Computed values

When monoclinic SrScGa8 in C2/m is calculated with PET-OMat-S (machine-learned potential), the formation enthalpy is -0.31 eV atom⁻¹.

As measured, ZrC (Fm-3m) has a volume of 12.98 Å³/atom (298 K, diffraction). We ran PBE on rock-salt ZrC and found that its V/N is 13.1 A^3/atom.

When cubic In3Ga in Fm-3m is calculated with MS2 (remark: doubtful: it includes the strain energy of another functional's geometry), the formation enthalpy is 0.05 eV atom⁻¹.

When tetragonal WAs in I41md (same cell size and shape as TaAs) is calculated with PET-OMAD-S (machine-learned potential), the Hill shear modulus is 60.39 GPa, the E_Hill is 160.3 GPa, the elastic modulus C11 is 223.7 GPa, the elastic modulus C12 is 146.6 GPa, the elastic modulus C13 is 116.3 GPa and the elastic modulus C33 is 195.9 GPa.

We ran optB88-vdW on rhombohedral In2GaAlO6 in R3 ([0001] axis strained uniaxially by +1%) and found that its electron effective mass is 0.23 mₑ.

We ran PBE+D3(BJ) on trigonal NbReS2Se2 in P3m1 and found that its calculated density is 7.327 g cm⁻³, its avg. NN distance rNN is 2.467 angstrom, its unit-cell parameter a is 3.317 angstrom, its unit-cell edge length c is 11.92 angstrom and its average distance from the Nb site to its 6 nearest neighbors is 2.519 angstrom.

When monoclinic Sr3CoTa2O9 in C2 is calculated with PBE+U, the V/N is 13.2 A^3/atom.

We ran PET-OMAD-S (machine-learned potential) on orthorhombic GeSi3O8 in Cmmm (+0.8% biaxial strain parallel to (001)) and found that its strain energy per atom is 1.444 meV atom⁻¹ and its mean in-plane stress (negative in compression) is 3.502 GPa.

We ran SevenNet-0 (machine-learned potential) on a sheet of GaSe and found that its mean 2D Young's modulus is 51.81 N/m.

We ran rSCAN on TaMo in Pm-3m and found that its DOS near EF (about ±0.2 eV) is 0.609 states/eV per atom and its Fermi-surface average of vF is 7.713 10⁵ m/s.

We ran r2SCAN on orthorhombic TiCoCu2Al2 in Amm2 and found that its calculated band-gap energy is 0.00 eV.

Experimentally, Ge (Fd-3m) has a volume of 22.63 Å³/atom (298 K, diffraction). We ran AM05 on R8 Ge and found that its V/N is 21.1 A^3/atom.

When unstrained C (diamond, Fd-3m) is measured, the hole mass is 0.75 m_e (300 K, density-of-states). When diamond (C) (-1.5% biaxial strain parallel to (001)) is calculated with GFN1-xTB (tight binding), the mh* (harmonic average over directions) is 0.412 mₑ, the strain energy per atom is 9.670 meV atom⁻¹ and the mean in-plane stress (negative in compression) is -18.96 GPa.

Measurements on BaZrO3 (Pm-3m) find a static permittivity of 43 (ceramic, at 1 MHz). When cubic BaZrO3 in Pm-3m is calculated with PBE (remark: doubtful), the static εr is 82.4.

When tetragonal RbLiH2 in P4/mmm is calculated with r2SCAN, the electron effective mass is 0.60 mₑ.

We ran PET-OMat-S (machine-learned potential) on hexagonal Mn3Pd in P-6m2 and found that its formation enthalpy is 0.06 eV atom⁻¹.

We ran SCAN on a sheet of SnSSe (+1.2% biaxial strain in its plane) (remark: doubtful) and found that its electron affinity χ is 5.15 eV.

When RhCu3 in Cmme (at 4 GPa) is calculated with PBE, the V/N is 12.5 A^3/atom.

When hexagonal In2SeS in P-6m2 is calculated with LDA (remark: doubtful: the gap is so narrow that the bands may be inverted), the electron effective mass is 0.06 mₑ.

When trigonal CrMoC in P3m1 (same cell size and shape as HfMoC) is calculated with PBE, the avg. NN distance rNN is 2.094 angstrom and the average distance from the Cr site to its 3 nearest neighbors is 2.056 angstrom.

In the lab, YGa2 (P6/mmm) shows a volume of 21.05 Å³/atom (diffraction). We ran PBEsol on hexagonal YGa2 in P6/mmm and found that its V/N is 20.2 A^3/atom.

Measurements on GeBiSbTe4 (trigonal, R-3m) at ambient pressure find a band gap of 0.2 eV. We ran LDA on tetragonal GeBiSbTe4 in I-4m2 (at 0.5 GPa) and found that its calculated band-gap energy is 0.00 eV.

In experiments on unstrained SrTiO3 (Pm-3m), the smallest direct gap is 3.74 eV (photoelectrolysis quantum efficiency). We ran HSE06 on cubic SrTiO3 in Pm-3m (-1% biaxial strain parallel to (111)) and found that its calculated smallest direct gap is 3.526 eV.

We ran PBEsol+D3(BJ) on Al5P3As2 in I-4m2 (remark: doubtful) and found that its electron effective mass is 0.32 mₑ.